Calculated properties

r2SCAN+U run on La7Mo7O30 in R-3 (remark: the magnetic order is undecided) finished: magnetic moment = 0.07 μ_B/atom
DFT (r2SCAN) run on ScNi2Al in No. 225 finished: crystallographic density Dx = 5.80 g cm⁻³, energy above the convex hull of competing phases = -5 meV per atom, crystal binding energy relative to isolated atoms = 4.85 eV per atom, DOS at the Fermi level = 0.54 per eV per atom
r2SCAN+rVV10 run on Sr3Si2As4 (0 0 1) surface in No. 15 finished: surface formation energy = 0.58 J/m2
vdW-DF-cx run on Cd2P2Se6 in No. 148 finished: formation energy per atom = -0.29 eV per atom
DFT (r2SCAN) run on DyS in No. 194 (remark: 4f moments left out) finished: magnetic moment = 0.00 μ_B/atom
DFT (r2SCAN) run on Sc4CN in No. 10 finished: crystallographic density Dx = 3.36 g cm⁻³, energy above the convex hull of competing phases = 31 meV per atom, crystal binding energy relative to isolated atoms = 5.74 eV per atom, DOS at the Fermi level = 0.63 per eV per atom
DFT (r2SCAN) run on In2SiSe in I-42d, (211) surface finished: surface formation energy = 0.60 J/m2
DFT (r2SCAN) run on Er2B4C (1 0 2) surface in No. 71 finished: surface formation energy = 1.93 J/m2
DFT (r2SCAN) run on Na3GdI2Br4 in No. 14 finished: mean atomic volume = 32.8 A^3/atom
hybrid DFT (HSE06) run on AgVN2 in I-42d finished: theoretical smallest direct gap = 1.81 eV
r2SCANh run on Mg8Zn7PbSi16As32 in I-4, no spin finished: theoretical energy gap = 0.87 eV
HSEsol run on Cs16PbHg7I8Br24 in Cm finished: formation energy per atom = -1.36 eV per atom
DFT (r2SCAN) run on HfTaC2 in No. 166 finished: bulk modulus B = 294 GPa
DFT (r2SCAN) run on HfZr2Ir in No. 121 (remark: the magnetic order is undecided) finished: magnetic moment = 0.07 μ_B/atom
DFT (r2SCAN) run on nickeline (NiAs) in No. 194 finished: mean atomic volume = 14.1 A^3/atom; vs experiment: volume 14.07 Å³/atom (diffraction)
DFT (r2SCAN) run on Cu2ZrSn in No. 194, fluorine interstitial (F_{i}) finished: binding energy for single-F insertion = 1.38 eV, relaxation volume of one F interstitial = 8.1 Å3, change in total cell magnetisation on addition of one fluorine atom = 0.00 μ_B
the study of a defect (r2SCAN, along one configuration coordinate) run on Sn5W8O22 in No. 176, tungsten-site ruthenium (RuW) finished: defect luminescence FWHM at room temperature = 0.40 eV, defect Huang-Rhys factor S = 7.6
r2SCAN+rVV10 run on AuI3 in No. 14 finished: magnetic moment = 0.00 μ_B/atom
DFT (r2SCAN) run on Sc2GeSe4 in Fd-3m, (110) surface finished: surface formation energy = 0.48 J/m2
hybrid DFT (HSE06) run on Sr2Sb2O5 in No. 11 finished: formation energy per atom = -2.15 eV per atom
DFT (r2SCAN) run on Cs3AcF6 (1 0 -2) surface in No. 14 finished: ionization energy = 6.34 eV
DFT (r2SCAN) run on LiBC in No. 194 finished: mean atomic volume = 7.6 A^3/atom
r2SCAN+rVV10 run on BaCaSb4 (1 0 -2) surface in No. 6 finished: surface formation energy = 0.49 J/m2
derived from HSE06, and from the study of doping limits (r2SCAN+rVV10, against HSE06's band edges) run on K3BP2 in C2/c finished: width of the Fermi-level window between the doping limits = 2.56 eV
r2SCAN+U run on Gd2TiO5 in Pnma, (210) surface (remark: with the H2O split) finished: adsorption energy for H2O bound to a cationic metal or metalloid centre = -1.41 eV, E_ads(H2O) − E_ads(NH3) on a metal or metalloid ion = -0.34 eV
DFT (r2SCAN) run on Ti13Co8Al9 in R3m, (11-20) surface finished: surface formation energy = 2.31 J/m2
DFT (r2SCAN) run on La8Hf15Ir16Hg in No. 115, treated as non-magnetic finished: crystallographic density Dx = 13.11 g cm⁻³, crystal binding energy relative to isolated atoms = 6.90 eV per atom, DOS at the Fermi level = 0.801 per eV per atom
DFT (r2SCAN) run on GaTi8N4 in No. 87, Pt in dilute solid solution finished: enthalpy of solution of Pt substituting for Ga = -2.00 eV, ΔH_sol(Pt on Ga site) at saturation = 0.05 eV, relaxation volume of Pt on the Ga site = -1.8 Å3
DFT (r2SCAN) run on Ag8Al7NbO16 in P-3m1 finished: G = 42 GPa, modulus of elasticity = 116 GPa
r2SCAN+U run on Sr3CaV12O32 in No. 12 finished: bulk modulus B = 63 GPa
DFT (r2SCAN) run on La2Au (0 0 1) surface in No. 62 finished: electron work function = 2.58 eV
r2SCANh run on cubic spinel ZnIn2O4 finished: formation energy per atom = -1.77 eV per atom